Formula & Space group & Case & Theory & Calculated smallest direct gap [eV] & measured \\
\hline
boron nitride & Fmm2, no. 42 & -2% uniaxial strain parallel to [001] & GW (G0W0@PBEsol) & 6.299 & BN (hexagonal (h-BN), P63/mmc): smallest direct gap 6.45 eV (film, doped, 300 K, photocurrent excitation spectroscopy) \\